| Formula | Symmetry | Case | Method | Volume per atom [A^3/atom] | measured |
|---|---|---|---|---|---|
| monoclinic LiBO2 | - | NSP calculation | r²SCAN+rVV10 | 9.1 | LiBO2 (P21/c): volume = 9.26 Å³/atom (diffraction) |
| MgFe2F6 | P1 | - | r²SCAN+U | 11.7 | - |
| Mn-Sn compound Mn3Sn | Cmcm | - | r²SCAN | 16.6 | Mn3Sn (P63/mmc): volume = 15.77 Å³/atom (diffraction) |
| Rb2CuFeCl6 (rubidium copper iron chloride) | R-3m | - | r²SCAN+rVV10 | 23.9 | - |
| Zr2Nb4Al4C9 (zirconium niobium aluminum carbide) | R-3m | - | r²SCAN | 11.6 | - |
| ZrSb (zirconium antimonide) | P6_3/mmc | - | r²SCAN+rVV10 | 25.3 | - |
| PbLu2O4 (lead lutetium oxide) | Cmcm | - | HSE | 14.6 | - |
| Li2MgC2O6 | R3 | - | r²SCAN+rVV10 | 9.1 | - |
| BaLaMgTaO6 | F-43m | - | r²SCAN | 13.0 | - |
| ScRh3Si7 (scandium rhodium silicide) | R-3c | - | r²SCAN | 14.6 | volume = 14.56 Å³/atom (diffraction) |
| Pt2Xe3F14 | P1 | - | r²SCAN+D4 | 18.4 | - |
| perovskite CrErO3 | - | - | GGA-PBE | 10.9 | volume = 10.83 Å³/atom (diffraction) |
| Li3AgMn2S4 (lithium silver manganese sulfide) | I-4 | - | BEEF-vdW | 19.2 | - |
| Mg4NiO6H2 | P-3m1 | - | r²SCAN+U+rVV10 | 8.7 | - |
| Ba2NiAs2 (barium nickel arsenide) | Ibam | - | r²SCAN | 29.1 | - |
| RbNaTa2O6 (rubidium sodium tantalum oxide) | R3m | - | r²SCAN | 12.8 | - |